Simulation summary

[r2SCAN+rVV10] tetragonal Nd4GeSe3 [I4/mmm]: formation energy = -1.95 eV per atom
[HSE] monoclinic Ag2SiS3 [P21/c]: calculated least direct gap = 2.71 eV
[r²SCAN] Hf2GaSb3 [P-4m2], (001) surface: surface energy = 0.83 J/m²
[r²SCAN] orthorhombic La3Ni3Sn [Cmcm]: volume = 22.5 Å³ per atom
[r2SCAN+rVV10] Ba3N [P63/mcm], (11-21) surface: surface energy = 0.37 J/m²
[r2SCAN+rVV10] tetragonal La4Cu3Sb8 [I-42m]: elongation of the equilibrium shape = 1.08, flatness of the equilibrium shape = 1, share of the equilibrium shape on its main form of face = 26 %, mean surface energy of the equilibrium shape = 0.95 J/m², formation energy of a 5 nm particle = -0.693 eV per atom, sphericity of the equilibrium shape = 0.97
[r²SCAN] YCu2 [Imma]: shear modulus = 18 GPa, Young's modulus = 51 GPa
[HSE] monoclinic Y2Si3O3N4 [P21]: calculated band gap = 4.62 eV
[r²SCAN] CoNiSb2 [P-3m1], (02-21) surface: surface energy = 1.04 J/m²
[r2SCAN+U] triclinic Bi25FeO39 [P1]: density = 9.12 g/cm³, energy above competing phases = 5 meV/atom
[r²SCAN] monoclinic Zr8O2N3 [C2/m]: shear modulus = 109 GPa, Young's modulus = 273 GPa
[r²SCAN] tetragonal AgCu2TaSe4 [P-42m]: shear modulus = 18 GPa, Young's modulus = 45 GPa
[HSE] monoclinic Au3SnP7 [P21/m]: calculated least direct gap = 0.77 eV, calculated band gap with spin-orbit coupling = 0.47 eV
[r²SCAN] triclinic PdZr15O32 [P1]: shear modulus = 49 GPa, Young's modulus = 132 GPa
[r²SCAN] monoclinic ordered Sr0.25Ca0.75TiO3(010) surface [Pm]: surface energy = 1.15 J/m²
[r²SCAN] Ag2TeO4 [C2/c]: net magnetic moment = 0.00 μB per atom
[r2SCAN+rVV10] orthorhombic Zn2TaN3 [Cmc21]: net magnetic moment = 0.00 μB per atom
[r²SCAN] orthorhombic ordered CsSe0.5S0.5 [Imm2]: volume = 46.1 Å³ per atom
[r²SCAN] orthorhombic LaSn2(010) surface [Cmmm] (remark: on (010), O next to La, H to La and Sn): barrier to splitting adsorbed H2O in r2SCAN = 0.87 eV, barrier to splitting gaseous H2O in r2SCAN = 0.21 eV, transition-state energy for splitting H2O in r2SCAN = 0.207 eV
[r²SCAN] Ni5GeSi [P4/mmm]: formation energy = -0.32 eV per atom
[r2SCAN+rVV10] tetragonal CuMg2GaTe4 [I-42m]: share of the equilibrium shape on {001} = 1.4 %
[derived from a search for surface states (r2SCAN)] Al2GeSe [I-42d] (remark: may differ on a face or cut of like energy): share of the crystal's semilocal gap that the face keeps = 65 %
[r2SCAN+U] monoclinic LiSn2VO6 [P21/c]: volume = 12.1 Å³ per atom
[r²SCAN] orthorhombic TbHf4N6 [Cmcm]: bulk modulus = 229 GPa
[r²SCAN] hexagonal YZr5(10-10) surface [P-62m] (remark: on the Zr side of (10−10), next to Zr): barrier to splitting adsorbed H2O in r2SCAN = 0.32 eV, energy of H2O's fragments side by side in r2SCAN = -2.79 eV, transition-state energy for splitting H2O in r2SCAN = -0.729 eV
[HSE] triclinic Bi4Ta2O11 [P-1]: formation energy = -1.93 eV per atom
[GGA-PBEsol] monoclinic Zr6As2O [C2/m]: formation energy = -1.29 eV per atom
[r²SCAN] AlB2-type HfB2 [P6/mmm], NM calculation: volume = 9.9 Å³ per atom [experiment: HfB2 (P6/mmm): volume = 9.90 Å³/atom (diffraction)]
[a Pourbaix diagram (r2SCAN+rVV10, with tabulated energies of ions and oxides)] orthorhombic ZnP [Pbca], pH: 7: driving force to decompose in water at pH 7 and 1.23 V = 5.95 eV per atom, share of its atoms other than O and H that dissolve or leave as gas at pH 7 and 1.23 V = 17 %, volume of the solids with oxygen that it turns into at pH 7 and 1.23 V, over its own = 2.8
[r2SCAN+rVV10] tetragonal Ag2HgSnS4(001) surface [I-42m] (remark: may be polar): surface energy = 0.99 J/m²
[optB86b-vdW] rhombohedral KDyO2 [R-3m] (remark: 4f moments left out): net magnetic moment = 0.00 μB per atom
[the study of a defect (r2SCAN+rVV10, along one configuration coordinate)] rhombohedral CdInPS [R3m], Ni_In defect: width of the defect's emission band at half its height, at 300 K = 0.26 eV, defect's Huang-Rhys factor = 8.5